First-principles data

Task: estimate the hybrid DFT (HSE06) result for a (11-20)-oriented surface of ordered Mg0.5Zn0.5O (R3m) (9.7 Å thin film).
Answer: calculated minimum direct band gap 3.621 eV
Experimentally, Mg0.5Zn0.5O (alloy, P63mc) has a band gap of 4.5 eV (film).

Q: What does DFT (LDA) give for a 2D sheet of BiAsSeTe2 (R3m) (1-layer-thick film)?
A: The calculated minimum direct band gap is 0.885 eV.

Task: estimate the HSE06@PBE result for a (100)-oriented surface of Zn2CdS2Se (I-4m2) (7.9 Å thin film).
Answer: calculated minimum direct band gap 2.814 eV

Task: estimate the DFT (LDA) result for a 2D sheet of MoW2S3Se3 (Cm) (1-layer-thick film).
Answer: calculated minimum direct band gap 1.671 eV

Task: estimate the HSE06+D3(BJ) result for rock-salt CsCl (Fm-3m).
Answer: calculated minimum direct band gap 6.126 eV
As measured, CsCl (Pm-3m) has a band gap of 8.3 eV.

Task: estimate the HSEsol result for a film with its surfaces parallel to the (110) planes of CsI (around 11 Å in thickness).
Answer: calculated minimum direct band gap 4.384 eV

Task: estimate the HSE06@PBE result for a (100)-oriented surface of ordered Cs0.5Rb0.5O (Imm2) (10.5 Å thin film).
Answer: calculated minimum direct band gap 2.354 eV

Task: estimate the optB88-vdW result for a film with its surfaces parallel to the (100) planes of ZnSrPF (about 8 Å thick, with cadmium in place of the outermost zinc).
Answer: calculated minimum direct band gap 0.428 eV

Q: What does HSEsol give for HfTiO4 (Pmn21)?
A: The calculated minimum direct band gap is 5.055 eV.

Q: What does HSE06@PBE give for a sheet of PbCdBr4 (P2/m) (2 layers)?
A: The calculated minimum direct band gap is 4.040 eV.

Task: estimate the hybrid DFT (HSE06) result for BaSrTiO4 (I4mm).
Answer: calculated minimum direct band gap 3.573 eV

Q: What does DFT-PBE give for the (010) surface of In2GaAlSb4 (Cm) (9.1 Å film)?
A: The calculated minimum direct band gap is 0.891 eV.